| crystal | space group | system | theory | remark | result | experiment |
|---|---|---|---|---|---|---|
| Ta-Ru-Pt-Sn compound Ta2RuPtSn2 | P-4m2, tetragonal | He in an interstitial position (He_i) | r²SCAN | - | He binding energy (one added atom) -1.17 eV; V(host + one He atom) − V(host) 2.6 Å³; M_tot(host cell + one He atom) − M_tot(host cell) 0.00 μ_B | - |
| Pd2Pb2Ge (palladium lead germanide) | I4/mmm, tetragonal | - | r2SCAN+rVV10 | - | volume per atom 20 Å³ per atom | - |
| alpha-LiGaO2 | R-3m, rhombohedral | (10-17) surface plane | r2SCAN+rVV10 | - | γ_surf 1.2 J m-2 | - |
| ordered Hf0.5Ti0.5N | P6_3/mmc, hexagonal | - | r²SCAN | - | D_calc 10.03 g/cm^3; energy above the convex hull of competing phases 54 meV/atom; cohesive energy per atom 7.03 eV per atom; DOS at EF 0.26 per eV per atom | - |
| Pt-Hg compound PtHg2 | P4/mmm, tetragonal | - | PBE | - | volume per atom 23 Å³ per atom | volume = 21.33 Å³/atom (diffraction) |
| thallium in copper at −1.5 GPa and 237 °C | - | - | PBEsol barriers and modes in the five-frequency model | positive pressure is hydrostatic tension | log10 of the solute diffusion coefficient in cm²/s -20.33 | - |
| high-temperature BaSiO3 | - | - | r²SCAN | - | calculated Eg 5.4 eV | - |
| B2 TiTc | - | (211) surface plane | PBE | - | γ_surf 2.6 J m-2 | - |
| Pt3Ge (platinum germanide) | I4/mcm, tetragonal | - | r²SCAN | - | formation energy -0.3 eV per atom | - |
| 4 micron thick silicon with a doping level of 6E14/cm³ and containing Te-Sn centers | - | - | VASP (PBE, full mesh) | - | energy of the first level measured from the valence-band edge 0.551 eV; trap depth Ec − Et of the last level 0.334 eV; base-10 logarithm of the dark current density -17.3 A/cm² | - |
| ZrSeS2 | P2_1/m, monoclinic | - | rev-vdW-DF2 | - | calculated Eg 0.7 eV | - |
| CrOCl2 | Immm, orthorhombic | - | r2SCAN+U+rVV10 | the magnetic order is undecided | magnetic moment per atom 0.5 μ_B/atom | - |